DFT results

Formula, Space group, Case, Theory, Cell volume per atom [Å³/atom], experimental value
Ga3AlP3As, Cm, +0.8% biaxial strain in the (001) plane, PET-OMAD-S+D3(BJ) (machine-learned potential), 20, -
Cs4Au6S5, P31m, -, PET-OMat-S (machine-learned potential), 36, volume 32.04 Å³/atom (diffraction)
NiWMo2, Cmm2, uniaxial strain ∥ [100]: -1.6%, PET-OMAD-S (machine-learned potential), 14, -
B2 rhodium aluminide, Pm-3m, -, SevenNet-l3i5 (machine-learned potential), 14, -